First-principles data

We ran DD-RSH-CAM on alpha-AlLi3H6 and found that its theoretical bandgap is 6.0 eV. We ran GGA-PBEsol on TbKO2 (R-3m, No. 166) and found that its full-QHA α_V/3 at room temperature (PBEsol) is 14.6 ppm/K and its fraction of the positive contribution to thermal expansion canceled by modes with negative Grüneisen parameters at room temperature (PBEsol) is 0.0 %. When GaAuZn2Te4 (I-42m, No. 121) is calculated with r2SCAN+rVV10, the volume is 29 Å³ per atom. We ran r²SCAN on NiTaB (Pnma, No. 62) and found that its modulus of rigidity is 186.8 GPa and its Young modulus is 461 GPa. When Bi2Au2U (P-3m1, No. 164) is calculated with r²SCAN, the calculated density is 12.27 g/cm^3, the energy relative to competing phases is 76 meV per atom, the crystal binding energy relative to isolated atoms is 3.59 eV per atom and the DOS at the Fermi level is 0.90 per eV per atom. We ran GGA-PBE on RhRbS2 (R-3m, No. 166) and found that its theoretical minimum vertical gap between the valence and conduction bands is 1.19 eV. When NaTl3 (Fm-3m) is calculated with r²SCAN, the volume is 28 Å³ per atom. When PdRbCs (F-43m, No. 216) is calculated with r²SCAN, the calculated density is 3.84 g/cm^3 and the crystal binding energy relative to isolated atoms is 1.75 eV per atom. When Co2N (Pnnm, No. 58) is calculated with r²SCAN, the magnetization μ_0M (r2SCAN) is 0.00 T. We ran r²SCAN on IrLa2NaO6 (P21/c, No. 14) and found that its theoretical minimum vertical gap between the valence and conduction bands is 0.43 eV. We ran r²SCAN on 1T-PdSe2 (P-3m1, No. 164) and found that its calculated density is 7.13 g/cm^3, its crystal binding energy relative to isolated atoms is 3.36 eV per atom and its DOS at the Fermi level is 0.387 per eV per atom. As measured, PdSe2 (distorted pyrite-type orthorhombic, Pbca) has a density of 6.77 g/cm³. When β-GaSe (P63/mmc) is calculated with GGA-PBE, the ΔH_f is -0.6 eV per atom. In the lab, GaSe (phase not stated) shows a formation enthalpy of -161.2 kJ/mol. We ran GW (G₀W₀@r2SCAN) on Ag4Y5KO10 (P-3m1, No. 164) and found that its theoretical bandgap is 4.5 eV. We ran GGA-PBE on Mn3Ni2O8 (P-1, No. 2) and found that its net magnetization is 0.4 Bohr magnetons per atom. We ran r²SCAN on MnThC2 (Amm2, No. 38) and found that its largest atomic magnetic moment is 2.39 μ_B, its saturation magnetic polarisation J_s is 0.00 T, its magnitude of the spin polarization at the Fermi level is 0.0 % and its energy of the lowest non-ferromagnetic order relative to the ferromagnetic state is -35 meV per magnetic atom. When cubic perovskite PaKO3 is calculated with HSE06, the theoretical bandgap is 5.0 eV. When monoclinic MnSb2S4 (C2/m) is calculated with r²SCAN, the net magnetization is 0.0 Bohr magnetons per atom. We ran HSE06 on Sn2BaS4 (Ama2, No. 40) and found that its theoretical bandgap is 2.5 eV. When PtMgCe (P-62m, No. 189) is calculated with r²SCAN, the volume is 23 Å³ per atom. In the lab, PtMgCe (P-62m) shows a volume of 22.70 Å³/atom (diffraction). When Mg2ReO4 (Imm2) is calculated with r²SCAN, the ΔH_f is -2.4 eV per atom. When Ca3N2 (P-3m1, No. 164) is calculated with r2SCAN+rVV10, the ΔH_f is -0.9 eV per atom. Measurements on Ca3N2 (Ia-3) find a formation enthalpy of -436.4 kJ/mol (298 K). When SiH2Br2 (P21/m, No. 11) is calculated with r2SCAN+D4, the calculated density is 2.51 g/cm^3 and the energy relative to competing phases is 1 meV per atom. When CoBa2SbO6 (R-3m, No. 166) is calculated with r²SCAN, the net magnetization is 0.0 Bohr magnetons per atom. When SnFr4Po2Se (C2/c, No. 15) is calculated with r2SCAN+rVV10, the net magnetization is 0.0 Bohr magnetons per atom. When Cs2BaPa2O7 (I4/mmm) is calculated with PBEsol, harmonic, the softest optical mode frequency at q = 0 in GGA-PBEsol (negative if unstable) is 49 cm^-1, the GGA-PBEsol frequency of the top Gamma-point phonon excluding the LO shift is 665 cm^-1, the minimum phonon wavenumber over wave vectors that double the unit cell (DFT-PBEsol, negative when imaginary) is -54 cm^-1, the most negative imaginary-mode wavenumber calculated with the PBEsol functional (0 if none) is -54 cm^-1 and the highest phonon frequency calculated with PBEsol is 767 cm^-1. We ran HSE06 on WZnPb2O6 (R3, No. 146) and found that its net magnetization is 0.0 Bohr magnetons per atom. We ran r²SCAN on NaOH (P21/c) and found that its ΔH_f is -1.4 eV per atom. When NaOH (Cmcm) is measured, the formation enthalpy is -425.93 kJ/mol (298 K). We ran r2SCAN+U on FeMnF6 (P-3, No. 147) and found that its ΔH_f is -2.7 eV per atom. When CsAu5Se3 (Ibam) is calculated with GGA-PBE, the net magnetization is 0.0 Bohr magnetons per atom. When MoMgO3 (Cc, No. 9) is calculated with r2SCAN+U, the largest atomic magnetic moment is 1.13 μ_B, the saturation magnetic polarisation J_s is 0.43 T and the energy of the lowest non-ferromagnetic order relative to the ferromagnetic state is 1.9 meV per magnetic atom. When NaIO4 (Pbcn, No. 60) is calculated with r²SCAN, the ΔH_f is -0.7 eV per atom. In experiments on NaIO4 (I41/a), the formation enthalpy is -429.3 kJ/mol (298.15 K). When LiNi3O4 (Cmmm) is calculated with HSE06, the volume is 9 Å³ per atom.